Within DFT-r2SCAN, SbB3S6 (space group Cc) is found to have a magnetic moment per atom of 0.00 μB per atom. CsSbF₆ (space group R3̄m, no. 166) was studied in PBE0, where its volume per atom equals 20.9 Å3/atom. In the lab, CsSbF6 (R-3) shows a volume of 18.62 Å³/atom (diffraction). Within DFT-HSE06, Ra2BaTeO6 (space group Fm-3m) is found to have a calculated E_g^dir of 5.02 eV. Within r2SCAN+U, KTi₂F₇ (space group Fmmm, no. 69) is found to have a calculated bandgap energy of 1.29 eV. Within DFT-r2SCAN, Ag₅Fe₃Al₂S₁₀ (space group Pm, no. 6) is found to have a calculated bandgap energy of 0.91 eV. CsHg₂I₅ (space group R32, no. 155) was studied in DFT-HSE06, where its calculated E_g^dir equals 2.05 eV. Within DFT-PBE, La₂NiTiO₆ (space group P2₁/c, no. 14) is found to have a largest local moment of 1.52 Bohr magnetons, a saturation magnetization of 0.00 T and a magnetic energy difference ΔE = E_other − E_FM (lowest-energy other order) of -21 meV per magnetic atom. In the lab, it shows an ordered moment of 2.05 μB (for Ni, 1.5 K, neutron powder diffraction). Within DFT-r2SCAN, LiRh₄SbAs₂ (space group P4/mmm, no. 123) is found to have a volume per atom of 17.3 Å3/atom. Within r2SCAN+rVV10, BiSe (space group Pnnm, no. 58) is found to have a magnetic moment per atom of 0.00 μB per atom. NiCo₂O₃ (space group P3̄m1, no. 164) (transition: Néel) was studied in r2SCAN+U fit to orders, Monte Carlo, where its Néel temperature from energy mapping equals 305 K. FeOsO₄ (space group I4₁md, no. 109) was studied in DFT-HSE06, where its calculated bandgap energy equals 1.34 eV. WNi₂Os₃ (space group P2₁/m, no. 11) (ISPIN = 1) was studied in DFT-PBE, where its mass density equals 17.95 g/cm3, its cohesive energy of the solid equals 7.24 eV atom⁻¹ and its DOS(E_F) equals 0.58 per eV per atom.